Q: What does PBE+D3(BJ) give for SnSSe [Cc]?
A: The shortest distance from Sn to another atom is 2.431 Å.

As measured, In2O3 (Ia-3) has a band gap of 2.7 eV.
Task: estimate the PBE result for bixbyite indium oxide [Ia-3].
Answer: computed smallest direct gap 0.919 eV

Task: estimate the PBE result for a two-dimensional (2D) nanosheet of molybdenum disulfide (isotropic in-plane strain of -1.2%).
Answer: electron affinity 4.05 eV

Q: What does PBEsol give for TlGaSeTe [P4mm]?
A: The formation energy is -0.11 eV/atom.

Task: estimate the LDA result for NaLiCu2Te2 [P-3m1] (remark: doubtful: it includes the strain energy of another functional's geometry).
Answer: formation energy -0.43 eV/atom

In the lab, NiPt (P4/mmm) shows a formation enthalpy of -19 kJ/mol (298 K, calorimetry).
Q: What does LAK give for NiPt [P-3m1] (remark: doubtful)?
A: The formation energy is -0.10 eV/atom.

Q: What does vdW-DF give for MnFePd6 [P4/mmm]?
A: The magnetic moment is 1.09 μB/atom.

In the lab, unstrained SnSe2 (phase not stated) shows a band gap of 1.0 eV (indirect, bulk).
Q: What does PBE+D3(BJ) give for tin diselenide [Ibam] (uniaxial [100] strain of +1%)?
A: The computed band gap is 1.00 eV.

Q: What does EAM (force field) give for Fe3Co2 [Fmmm]?
A: The volume is 11.5 Å³/atom.

Q: What does PBEsol give for TaNiSi [F-43m]?
A: The lattice constant a is 5.611 Å, the density is 10.07 g/cm³ and the mean distance to the nearest neighbour is 2.429 Å.

Q: What does PET-OMat-S (machine-learned potential) give for SnSb2Se2Te2 [R-3m] (+1.6% biaxial strain in the (0001) plane, other dimensions held)?
A: The energy relative to the unstrained cell is 4.101 meV/atom and the mean in-plane stress, positive in tension is 1.328 GPa.

Task: estimate the vdW-DF2 result for Li3Zn [Fm-3m] (constrained to the Li3Au lattice).
Answer: density of states within about 0.2 eV of the Fermi level 0.451 states/eV per atom, mean Fermi velocity 7.494 10⁵ m/s, shear modulus (Hill average) 8.20 GPa, Young's modulus (Hill average) 22.15 GPa, elastic constant C11 28.15 GPa and elastic constant C12 23.21 GPa

Q: What does HSE03 give for a two-dimensional (2D) nanosheet of GST124 (constrained to the SnSb2Te4 lattice)?
A: The computed band gap is 0.86 eV.

Q: What does HSE06@PBE give for HZO [P-4m2] ((001) in-plane biaxial strain of +1.5%, no out-of-plane cell relaxation)?
A: The computed band gap is 6.05 eV.

Task: estimate the r2SCAN result for HfSi3C2Ge2 [P3m1].
Answer: computed band gap 0.00 eV

Task: estimate the PBEsol result for V3Mn3Sn2 [Pm] (+2% uniaxial strain along [010]) (remark: doubtful).
Answer: volume 14.1 Å³/atom

Experiment gives BiNbO4 (P-1) a volume of 13.55 Å³/atom (diffraction).
Task: estimate the SevenNet-0+D3(BJ) (machine-learned potential) result for BiNbO4 [Pmn21] (remark: doubtful: it relaxed to a cell whose proportions differ from the given one's by over 8%).
Answer: volume 15.7 Å³/atom

In experiments on VBO3 (R-3c), the volume is 8.64 Å³/atom (diffraction).
Task: estimate the PBEsol result for calcite-type vanadium borate [R-3c].
Answer: volume 8.8 Å³/atom

Q: What does RPBE give for TiMoN2 [P-3m1] (constrained to the ZrMoN2 lattice)?
A: The computed band gap is 0.00 eV.

Q: What does PET-MAD-S 1.6 (machine-learned potential) give for GaAlAsSb [P3m1]?
A: The volume is 25.9 Å³/atom.

Q: What does PET-OMAD-S+D3(BJ) (machine-learned potential) give for K3SbTe4 [R3c] (remark: doubtful)?
A: The volume is 32.6 Å³/atom.

Q: What does PBE+D3(BJ) give for WMoSe4 [P-6m2] (+4.5% biaxial strain in the (0001) plane)?
A: The volume is 21.3 Å³/atom.

Task: estimate the SCAN result for bcc iridium (remark: doubtful: the cell isn't fully relaxed).
Answer: density of states within about 0.2 eV of the Fermi level 2.472 states/eV per atom, mean Fermi velocity 2.940 10⁵ m/s, largest spin moment on one atom 0.000 μB and energy relative to the fcc structure 810.8 meV/atom

Task: estimate the SevenNet-0 (machine-learned potential) result for Cs2Tl2Br3Cl3 [Fmm2].
Answer: volume 39.0 Å³/atom

Q: What does LDA give for TaNb3P4 [Imm2]?
A: The density of states within about 0.2 eV of the Fermi level is 0.237 states/eV per atom.

Q: What does rSCAN give for Sn2Ge3C7 [P3m1]?
A: The volume is 12.9 Å³/atom.

Task: estimate the PET-OMat-S (machine-learned potential) result for CoNi2Pd [I-4m2] (remark: without LO-TO splitting).
Answer: highest zone-center phonon 251 cm-1

In the lab, unstrained BN (hexagonal, P63/mmc) shows a band gap of 5.9 eV (direct).
Q: What does non-SCC DFTB (tight binding) give for w-BN [P63mc] (+0.75% biaxial strain in the (0001) plane)?
A: The computed band gap is 8.62 eV.

Q: What does rev-vdW-DF2 give for chromium disulfide [I-42d]?
A: The density of states within about 0.2 eV of the Fermi level is 0.473 states/eV per atom, the spin polarisation near the Fermi level is 78.30 %, the largest spin moment on one atom is 2.044 μB and the energy relative to the octahedral (1T) structure is 241.7 meV/atom.

Task: estimate the PBEsol result for magnesium oxide (uniaxial [111] strain of +3%).
Answer: hole mass (harmonic mean over directions) 0.839 m_e, energy relative to the unstrained cell 8.450 meV/atom and uniaxial stress, positive in tension 10.01 GPa

Q: What does PBE give for Pb7SnS4Se4 [Cmmm] (-1.5% isotropic strain within the (100) plane)?
A: The volume is 27.8 Å³/atom.

Task: estimate the r2SCAN result for MgZnSe2 [Cm].
Answer: volume 24.5 Å³/atom